Calculated properties

[r2SCAN+rVV10] ZrTi2O (space group Cmmm, no. 65), (021) surface: specific surface energy = 2.23 J/m²
[PBEsol against the same structure relaxed again] MgTaRu2 (space group Fm-3m), compare: structure: PBEsol energy relative to the lower-energy structure in its trial report = 10 meV atom⁻¹
[DD-r2SCANH with spin-orbit coupling] silver metagermanate (space group P2_12_12_1, no. 19): calculated band-gap energy = 1.71 eV; vs observed: Ag2GeO3 (phase not stated): band gap 1.8 eV
[r2SCAN+rVV10] (NH4)2NaGaF6 (space group Fm-3m): mass density = 2.71 g/cc, E_compound − E_competing phases = -10 meV atom⁻¹, cohesive energy (E_coh) = 3.75 eV per atom
[RPBE] CsAg (space group R-3m, no. 166), (0001) surface: RPBE adsorption energy of H = 0.075 eV, *CO adsorption energy ΔE from RPBE = -0.21 eV, ΔE_H* − ΔE_CO* from RPBE = 0.29 eV
[DFT (r2SCAN)] TmZr5 (space group P-62m, no. 189), (11-21) surface: specific surface energy = 1.65 J/m²
[optB86b-vdW] Ba2PtAl (space group R3m, no. 160): mass density = 5.64 g/cc, E_compound − E_competing phases = 47 meV atom⁻¹, DOS at the Fermi level = 1.25 per eV per atom
[DFT (r2SCAN)] MnCo7 (space group Im-3m), (100) surface: specific surface energy = 2.61 J/m²
[DFT (r2SCAN)] Sc16Cu32AgGa15 (space group Im-3m, no. 229): ΔEf = -0.38 eV per atom
[DFT (r2SCAN)] BaPd2Se4 (space group P2_1/m, no. 11): mass density = 6.15 g/cc, E_compound − E_competing phases = -7 meV atom⁻¹, cohesive energy (E_coh) = 3.85 eV per atom
[r2SCAN+rVV10] CsPbBr3 (space group Pnma), (001) surface: specific surface energy = 0.24 J/m²
[DFT (r2SCAN)] Mg4NiRh3 (space group R-3m, no. 166), (11-20) surface, spin-unpolarized: work function φ = 4.22 eV
[DFT (r2SCAN)] CrB-type ScSi (space group Cmcm), interstitial S: S–host binding energy for a single guest atom = -0.35 eV, relaxation volume of one S interstitial = 18.6 Å^3, difference in total cell magnetic moment (with minus without one interstitial S atom) = 0.00 μ_B
[DFT (LDA)] Zr2InN (space group P63/mmc), (10-10) surface: specific surface energy = 1.73 J/m²
[DFT (r2SCAN)] Sr3Ag4Si4 (space group Immm, no. 71): K0 = 64 GPa
[DFT (r2SCAN)] Er3GaS6 (space group Pnnm, no. 58): cell volume per atom = 19.9 Å3/atom; vs observed: Er3GaS6 (Cmc21): volume 21.75 Å³/atom (diffraction)
[DFT (r2SCAN)] Cu2MgO4 (space group I4_1/amd, no. 141): mass density = 4.55 g/cc, E_compound − E_competing phases = 46 meV atom⁻¹, cohesive energy (E_coh) = 4.23 eV per atom
[the study of adsorption in HSE06 (starting from r2SCAN's structures)] K2U3Te4O18 (space group P-1, no. 2), (100) surface: CO adsorption energy (HSE06) = -0.07 eV
[DFT (r2SCAN)] L12-ordered Cu3Ag: K0 = 142 GPa
[DFT (r2SCAN)] ZrZnGa2 (space group P4/mmm, no. 123): mass density = 7.43 g/cc, E_compound − E_competing phases = -12 meV atom⁻¹, cohesive energy (E_coh) = 3.73 eV per atom, DOS at the Fermi level = 0.22 per eV per atom
[DFT (r2SCAN)] VPt2Be (space group P4/mmm, no. 123): max. atomic moment = 1.57 μ_B, μ0M = 0.00 T, magnitude of the spin polarization at the Fermi level = 0.00 %, energy by which FM order is favored over the best competing order = -117 meV per magnetic atom
[RPBE] Hf5Te4 (space group I4/m), (110) surface: RPBE adsorption energy of H = -0.08 eV, *OH adsorption energy ΔE from RPBE = -1.26 eV, ΔE_H* − ΔE_OH* from RPBE = 1.18 eV
[hybrid DFT (HSE06)] potassium zinc chloride (space group Pnma, no. 62): calculated band-gap energy = 5.96 eV
[DFT (r2SCAN)] dibarium trisilicate (space group P2_1, no. 4): ΔEf = -3.20 eV per atom; vs observed: Ba2Si3O8 (P21/c): formation enthalpy -4194 kJ/mol (298 K, calorimetry)
[SCAN] YSc3O6 (space group Ia-3, no. 206): mass density = 4.23 g/cc
[DFT (r2SCAN)] Li2Pd3Pb3 (space group P6_3/mcm, no. 193): ΔEf = -0.36 eV per atom
[DFT (r2SCAN)] sodium indium tungstate (space group P2/c, no. 13): rigidity modulus = 46 GPa, elastic modulus = 118 GPa
[the study of adsorption in BEEF-vdW (on RPBE's structures)] LiOs2O6 (space group P321), (10-10) surface: standard deviation of the hydrogen adsorption energy over the BEEF-vdW ensemble = 0.18 eV, standard deviation of the sulfur adsorption energy over the BEEF-vdW ensemble = 0.21 eV, spread of the difference between the H* and S* binding energies across the BEEF-vdW ensemble = 0.15 eV
[DFT (r2SCAN)] SrCuScS3 (space group Cmcm, no. 63): ΔEf = -1.86 eV per atom
[r2SCAN+rVV10] Y5SiTe5 (space group C2/m, no. 12): ΔEf = -1.56 eV per atom
[derived from HSE06 and from a hydrogen-like model (on r2SCAN+rVV10's band mass)] TlNbOI4 (space group C2, no. 5), Zr atom occupying a Nb lattice site: distance from the dopant's acceptor transition level to the nearer of the VBM and CBM = 0.03 eV
[DFT (r2SCAN)] HfNb2C2 (space group Immm, no. 71): mass density = 9.29 g/cc, E_compound − E_competing phases = 44 meV atom⁻¹, cohesive energy (E_coh) = 7.64 eV per atom, DOS at the Fermi level = 0.27 per eV per atom